Computed values

1. TaNi3GeSi3 in Pm, +1.5% biaxial strain in the (001) plane: PBEsol unit-cell parameter a 5.747 Å, length of lattice vector b 2.945 Å, c 6.332 Å, density ρ 7.966 g/cm³, nearest-neighbor distance averaged over all atoms 2.366 Å, minimum first-shell coordination distance d_min of Ge 2.444 Å
2. TiNbCN in P3m1: PBEsol unit-cell parameter a 2.962 Å, c 5.527 Å, density ρ 6.595 g/cm³, nearest-neighbor distance averaged over all atoms 2.188 Å
3. Sr4Bi3 in I-43d, +1.2% uniaxial strain along [111]: PBEsol unit-cell parameter a 10.05 Å, density ρ 6.389 g/cm³, nearest-neighbor distance averaged over all atoms 3.366 Å, minimum first-shell coordination distance d_min of Sr 3.365 Å, maximum first-shell Sr–neighbour separation r_max 3.851 Å, mean transverse normal strain -0.406 % [measured: unstrained Sr4Bi3 (I-43d): a = 10.101 Å (diffraction)]
4. Y3In5N8 in Cmm2, -2.4% biaxial strain in the (001) plane: LDA unit-cell parameter a 6.486 Å, length of lattice vector b 9.232 Å, c 6.657 Å, density ρ 7.939 g/cm³, nearest-neighbor distance averaged over all atoms 2.286 Å, minimum first-shell coordination distance d_min of N 2.245 Å
5. LaY3O6 in R3, +2.4% biaxial strain in the (0001) plane: PBEsol unit-cell parameter a 5.999 Å, c 14.65 Å, density ρ 5.474 g/cm³, nearest-neighbor distance averaged over all atoms 2.273 Å, minimum first-shell coordination distance d_min of Y 2.253 Å, maximum first-shell Y–neighbour separation r_max 2.343 Å
6. Nb2AsP in Pc, +1.5% uniaxial strain along [010]: PBE unit-cell parameter a 4.822 Å, length of lattice vector b 4.892 Å, c 6.234 Å, density ρ 7.142 g/cm³, nearest-neighbor distance averaged over all atoms 2.565 Å, minimum first-shell coordination distance d_min of P 2.558 Å
7. GeSi7 in Pmm2, at 1 GPa: PBEsol unit-cell parameter a 3.852 Å, length of lattice vector b 7.703 Å, c 5.429 Å, density ρ 2.775 g/cm³, nearest-neighbor distance averaged over all atoms 2.349 Å, minimum first-shell coordination distance d_min of Ge 2.379 Å
8. W2Mo2SeS7 in Cm, +3% biaxial strain in the (100) plane: PBE+D3(BJ) unit-cell parameter a 24.79 Å, length of lattice vector b 3.261 Å, c 5.646 Å, density ρ 6.448 g/cm³, nearest-neighbor distance averaged over all atoms 2.434 Å, minimum first-shell coordination distance d_min of W 2.419 Å
9. Pb2TiSnO6 in I4mm, +1.6% biaxial strain in the (001) plane: r2SCAN unit-cell parameter a 5.767 Å, c 7.988 Å, density ρ 8.462 g/cm³, nearest-neighbor distance averaged over all atoms 2.096 Å, minimum first-shell coordination distance d_min of O 1.880 Å, maximum first-shell O–neighbour separation r_max 2.084 Å
10. In4Se3S in P3m1: PBE+D3(BJ) unit-cell parameter a 3.987 Å, c 16.42 Å, density ρ 5.351 g/cm³, nearest-neighbor distance averaged over all atoms 2.624 Å, minimum first-shell coordination distance d_min of S 2.558 Å, maximum first-shell S–neighbour separation r_max 2.558 Å
11. ferroelectric LiNbO3 in R3c, -1.5% biaxial strain in the (11-20) plane: PBEsol unit-cell parameter a 5.088 Å, c 13.61 Å, density ρ 4.769 g/cm³, nearest-neighbor distance averaged over all atoms 1.908 Å, minimum first-shell coordination distance d_min of Nb 1.875 Å, maximum first-shell Nb–neighbour separation r_max 2.114 Å [measured: unstrained LiNbO3 (trigonal 3m, R3c): density = 4.64 g/cm³ (single crystal); unstrained LiNbO3 (trigonal, R3c): a = 5.148 Å (single crystal)]
12. BaZnOS in Cmcm, -1% uniaxial strain along [100]: r2SCAN unit-cell parameter a 3.914 Å, length of lattice vector b 12.97 Å, c 6.127 Å, density ρ 5.353 g/cm³, nearest-neighbor distance averaged over all atoms 2.282 Å, minimum first-shell coordination distance d_min of S 2.316 Å [measured: BaZnOS (Cmcm): a = 3.962, b = 12.854, c = 6.117 Å (240 K, diffraction, on the paper's own axes)]